At the DFT-PBE level, the (11-20) surface of SnGe4Si (space group P3m1) (6.2 Å film, hydrogen-capped) shows an IP of 4.69 eV.
Experimentally, PdSn (Pnma) has a volume of 18.74 Å³/atom (diffraction). At the DFT-PBEsol level, PdSn (space group Pnma) shows an average volume per atom of 18.9 Å³/atom.
According to PBE0@PBE, a (100) slab of ordered Mg0.2Zn0.8S (space group I-4) (t_film = 17.1 Å) has an electron affinity of 3.73 eV.
According to DFT-PBE, a (010) slab of ordered Hf0.5Zr0.5N (space group C2/m) (t_film = 6.5 Å) has a DOS near EF (about ±0.2 eV) of 0.457 states/eV per atom.
According to DFT-r2SCAN, a neutral Hg-on-Zn antisite in HgZnS2 (space group P3m1) (36-atom cell, from the pure elements) has a defect formation enthalpy ΔHf of 1.47 eV.
When bulk AlP (F-43m) is measured, the smallest direct gap is 3.6 eV (298 K). At the DFT-HSE06 level, a (10-10) slab of wurtzite AlP (t_film = 6.7 Å) shows a calculated Eg^dir of 2.908 eV.
According to rev-vdW-DF2, a two-dimensional structure of ZnPS3 (space group C2/m) (layer count 2) has a hole conductivity effective mass (directional harmonic mean) of 0.486 m₀.
At the PET-OMat-S (machine-learned potential) level, a (001) slab of pyrite-type PtP2 (t_film = 11.4 Å) shows a surface energy per unit area of 1.35 J/m2.
According to DFT-PBE, a (100) slab of Fe2InSb (space group P2_1) (t_film = 10.0 Å) (remark: doubtful: it includes the strain energy of another functional's geometry) has a surface energy per unit area of 0.17 J/m2.
At the DFT-r2SCAN level, ordered In0.5Al0.5P0.5As0.5 (space group Pmm2) shows a lattice parameter a of 4.070 angstrom, a b-axis length of 4.097 angstrom and a c-axis lattice parameter of 5.793 angstrom.
According to MACE-MPA-0 (machine-learned potential), MnFePtNi (space group P4mm) (remark: without LO-TO splitting) has an ω_max(Γ) of 237 cm-1.
According to rev-vdW-DF2, a two-dimensional structure of FeCl2 (space group R-3m) (1L nanosheet) has a DOS near EF (about ±0.2 eV) of 0.802 states/eV per atom, a spin polarisation of the electronic states near the Fermi level of -100 % and a maximum spin magnetic moment on a single atom of 3.499 Bohr magnetons.
At the MACE-MPA-0 (machine-learned potential) level, As substituting for O in Si2N2O (space group Cmc21) (1 in 6) shows a substitution energy of 6.91 eV.
According to DFT-PBEsol, a (110) slab of chalcopyrite CuGaSe2 (t_film = 5.9 Å) has a surface energy per unit area of 0.40 J/m2.
At the DFT-PBE level, a neutral Se-on-Sn antisite in TaSnSe4 (space group P-3m1) (24-atom cell, from the pure elements) (remark: doubtful: it includes the strain energy of another functional's geometry) shows a defect formation enthalpy ΔHf of 1.04 eV.
At the DFT-PBEsol level, GaSbP2 (space group Ima2) shows an average volume per atom of 21.9 Å³/atom.
According to PBE+D3(BJ), HfSn2S6 (space group C2/m) has an average volume per atom of 22.4 Å³/atom.
At the rev-vdW-DF2 level, WSeS (space group C2/m) shows an average volume per atom of 19.7 Å³/atom.
At the DFT-PBEsol level, a (010) slab of ordered Zr0.5Ti0.5N (space group C2/m) (t_film = 9.3 Å) shows a DOS near EF (about ±0.2 eV) of 0.341 states/eV per atom.
According to PBE0, neutral interstitial selenium in ordered Zr0.5Ti0.5SSe (space group P3m1) ((0001)-oriented, in-plane biaxial strain of -3%, supercell size 24 atoms) (remark: doubtful: the moment doesn't fit the electron count, so bands are partly filled on this k-mesh) has a calculated energy separation between the highest filled and lowest empty states of 0.000 eV, a M_tot per cell of 1 Bohr magnetons and a maximum spin magnetic moment on a single atom of 0.317 Bohr magnetons.
According to MACE-MPA-0 (machine-learned potential), a (010) slab of NiCuAl (space group Cm) (t_film = 5.5 Å) has a surface energy per unit area of 1.57 J/m2.
According to DFT-PBEsol, gallium incorporated on the silicon sublattice (next to 3 Ge, 2 Si and 5 W) in W3GeSi5 (space group Fmm2) (1 in every 15 substituted) has a substitution energy of 0.55 eV.
According to DFT-r2SCAN, a neutral palladium monovacancy in RhPd2 (space group P-3m1) (27-atom host supercell) has an average outward relaxation of the first-neighbor shell around the defect of -0.052 angstrom and a displacement d_max of the most displaced host atom of 0.076 angstrom.
According to DFT-PBE, neutral interstitial hafnium in ordered Hf0.5Zr0.5O2 (space group Pc) (24-atom host supercell) has a displacement d_max of the most displaced host atom of 0.283 angstrom.
According to MEAM (force field), the (100) surface of MnFe6 (space group C2/m) (13.3 Å film) has a surface energy per unit area of 2.45 J/m2.
At the DFT (LDA) level, Na3Cl2Br (space group C2/m) shows a calculated band gap of 4.19 eV.
According to PET-OMat-S (machine-learned potential), a (001) slab of CoB (space group Pnma) (t_film = 7.8 Å) has a surface energy per unit area of 2.86 J/m2.
According to PET-MAD-S 1.6 (machine-learned potential), a (100) slab of Pb4SnS4Se (space group I4mm) (t_film = 6.4 Å) has a surface energy per unit area of 0.50 J/m2.
At the DFT-r2SCAN level, arsenic incorporated on the germanium sublattice (site 3 of 7) in ordered Sn0.3125Ge0.6875 (space group Pmm2) (9.09% As-doped) (remark: doubtful) shows a DOS near EF (about ±0.4 eV) of 0.186 states/eV per atom.
At the LAK level, a (100) slab of t-HfO2 (t_film = 5.3 Å) (remark: doubtful: it includes the strain energy of another functional's geometry) shows a surface energy per unit area of 2.03 J/m2.
At the DFT (LDA) level, a (110) slab of TiNbRu2 (space group P4/mmm) (t_film = 8.6 Å) shows a calculated band gap of 0.00 eV.
According to DFT-PBEsol, bromine incorporated on the selenium sublattice (site 2 of 6) in a sheet of ordered Zr0.75Hf0.25Se2 (1 in every 24 substituted) (remark: doubtful) has a substitution energy of 0.20 eV.